DFT results

When scheelite-type ZrGeO4 is calculated with HSEsol, the lattice parameter a is 4.832 Å and the lattice parameter c is 10.458 Å. As measured, ZrGeO4 (I41/a) has a = 4.87, c = 10.57 Å (scheelite type).

We ran DFT (LDA) on rhombohedral CsGeCl3 (R3m) and found that its volume per atom is 27.3 Å^3/atom.

When cubic Pt3Ho (Pm-3m) is calculated with vdW-DF2, the lattice parameter a is 4.250 Å. In the lab, it shows a = 4.064 Å (diffraction).

We ran r2SCAN+D3 on calomel (HgCl) and found that its lattice parameter a is 4.447 Å and its lattice parameter c is 11.009 Å. In the lab, HgCl (I4/mmm) shows a = 4.482, c = 10.91 Å (β).

When rhombohedral PtTe (R-3m) is calculated with rev-vdW-DF2, the volume per atom is 23.2 Å^3/atom. In experiments on it, the volume is 22.65 Å³/atom (diffraction).

When Mo5Ge3 (P63/mcm) is calculated with DFT (LDA), the net magnetization is 0.00 μ_B/atom.

When monoclinic Sn2P2Se6 (P2_1/c) (geometry from r2SCAN plus rVV10 nonlocal correlation) is calculated with B3LYP (remark: it relaxed far from the starting structure), the calculated smallest valence-to-conduction band separation at the same k-point is 2.38 eV. As measured, it has a band gap of 1.73 eV (single crystal).

When monoclinic MoCeO4Cl (Pc) is calculated with DFT-PBEsol, the formation energy is -2.50 eV atom⁻¹.

When UN (Fm-3m) is calculated with r2SCAN+D3 (remark: in its own antiferromagnetic order), the net magnetization is 0.00 μ_B/atom.

We ran DFT-PBEsol on nickelphosphide (Ni3P) and found that its formation energy is -0.52 eV atom⁻¹. Experiment gives it a formation enthalpy of -220 kJ/mol.

We ran HSE06+D3 on AlN (F-43m) and found that its TO(Γ) frequency is 687 1/cm. In experiments on it, the zone-centre TO phonon is 651 cm⁻¹ (zincblende).

We ran optB86b-vdW on hcp Gd (P6_3/mmc) (remark: in its own antiferromagnetic order) and found that its net magnetization is 0.00 μ_B/atom. When Gd (P63/mmc) is measured, the saturation moment per atom is 7.55 μB (bulk).

When orthorhombic In4Te3 (Pnnm) is calculated with optB86b-vdW, the formation energy is -0.27 eV atom⁻¹. In the lab, In4Te3 (Pnnm) shows a formation enthalpy of -235.5 kJ/mol (powder, 298.15 K, bomb calorimetry of the reaction with Te to InTe).

We ran DFT-r2SCAN on tetragonal BiOCl and found that its volume per atom is 19.1 Å^3/atom. When it is measured, the volume is 18.49 Å³/atom (293 K, diffraction).

We ran PET-OMat (a learned potential that was trained on PBE), at its own relaxed structure and not DFT's on orthorhombic AlPd2 (Pnma) and found that its formation energy is -0.83 eV atom⁻¹.

When La2Zr2O7 (Fd-3m) is calculated with PBEsol, Reuss's bound at 300 K, on the crystal relaxed again in that, the bulk modulus K is 162 GPa. Experiment gives it a bulk modulus of 171 GPa (pyrochlore, 298 K, value for fully dense material, ultrasonic pulse-echo).